First-principles data

Crystal	Symmetry	Case	Method	Remark	Atomic volume [Å^3/atom]	observed
L12 NiPt₃	-	-	PBEsol	-	14	-
tetramanganese nitride	Pm-3m, No. 221	-	PBE+D2	doubtful	10	volume 11.57 Å³/atom (diffraction)
InB₂N₃	Fmm2, No. 42	-	r2SCAN+rVV10	-	11	-
cubic CaZrO3	Pm-3m	at 4.5 GPa	LDA	-	13	CaZrO3 (Pm-3m) at ambient pressure: volume 12.99 Å³/atom (diffraction)
V₂Ta₂Sr₅O₁₅	P-3m1, No. 164	-	PBE+U	-	13	-
Ti₃MoW₂Si₃	I4mm, No. 107	-	PBEsol	-	15	-
Li2AuAgZn2	P-6m2	-	PBE	-	16	-
Sn₃CuO₄	P4mm, No. 99	-	rev-vdW-DF2	-	17	-
ordered Hf₀.₅Zr₀.₅O₂	P4/mmm, No. 123	at 4 GPa	PET-MAD-S 1.6 (machine-learned potential)	-	11	-
alpha-quartz germanium(IV) oxide	-	-	PBE	-	14	volume 13.54 Å³/atom (298 K, diffraction)
HfWNbC3	P-3m1	at 15 GPa	r2SCAN	-	11	-
yttrium orthoniobate	P2₁, No. 4	-3% equibiaxial strain in (001)	TPSS	-	12	unstrained YNbO4 (C2/c): volume 12.36 Å³/atom (diffraction)
VBiC₂	P6₃mc, No. 186	-	PBE+D3(BJ)	-	17	-
open-framework elemental silicon (Si24)	-	-	PBE	-	22	Si (Fd-3m): volume 20.02 Å³/atom (diffraction)
ordered CoHg₀.₅Cd₀.₅	Fm-3m, No. 225	-	PBE	not the ground state	16	-
NiAl2O4	Fd-3m	+0.75% uniaxial strain along [110]	rigid-ion Morse (force field)	-	9	-
rock-salt hafnium(III) nitride	Fm-3m, No. 225	-	MS2	-	11	volume 11.53 Å³/atom (diffraction)
BaMnSn2	I4/mmm	-	PET-OMat-S (machine-learned potential)	-	32	-
Ni₃PtGeSi₃	Pm, No. 6	uniaxial [100] strain of +3%	SevenNet-l3i5 (machine-learned potential)	-	13	-
TaWMo2	P2/m	+2% biaxial strain in the (001) plane	PET-OMAD-S (machine-learned potential)	-	16	-
ordered MgS₀.₅Te₀.₅	P6₃mc, No. 186	-	PET-OMat-S (machine-learned potential)	-	28	-
B2 NiAl	Pm-3m	-	SCAN	-	12	volume 11.96 Å³/atom (diffraction)
CuAl2-type RhZr₂	-	-	r2SCAN	-	20	-
AlGaSc₂O₆	Cm, No. 8	uniaxial [100] strain of -1%	PBEsol	-	10	-